DFT results

PBEsol run on LiRhAl₂ (space group #225) finished: density of states within about 0.2 eV of the Fermi level = 0.369 states/eV per atom, mean Fermi velocity = 8.198 10⁵ m/s
r2SCAN run on FeB-type TiSi (space group #62), under biaxial strain of +2.25% in the (001) plane finished: density of states within about 0.2 eV of the Fermi level = 0.285 states/eV per atom, energy relative to the unstrained cell = 13.97 meV/atom, mean in-plane stress, positive in tension = 6.776 GPa
PET-OMat-S (machine-learned potential) run on cubic Ni₄N finished: volume = 10.3 Å³ per atom
optB88-vdW run on Ta2WCN2 (space group Pm), +3.6% uniaxial strain along [001] finished: density of states within about 0.2 eV of the Fermi level = 0.150 states/eV per atom
PBEsol run on L12 TaCo₃ (space group #221), under biaxial strain of -1.5% in the (111) plane finished: volume = 11.3 Å³ per atom [experiment: unstrained TaCo3 (Pm-3m): volume 12.36 Å³/atom (diffraction)]
PET-OMat-S (machine-learned potential) run on WMo2Ni2 (space group C2/m), +2% uniaxial strain along [100] finished: volume = 14.0 Å³ per atom
PBE run on RuTiAl2 (space group Fm-3m) finished: calculated band gap = 0.00 eV
MACE-MPA-0 (machine-learned potential) run on ordered HfSiSe₀.₅S₀.₅ (space group #99) finished: elastic constant C44 = 100.8 GPa, Poisson's ratio (Hill average) = 0.219, longitudinal speed of sound in a polycrystal = 5.475 km/s, transverse speed of sound in a polycrystal = 3.284 km/s, elastic Debye temperature = 418.0 K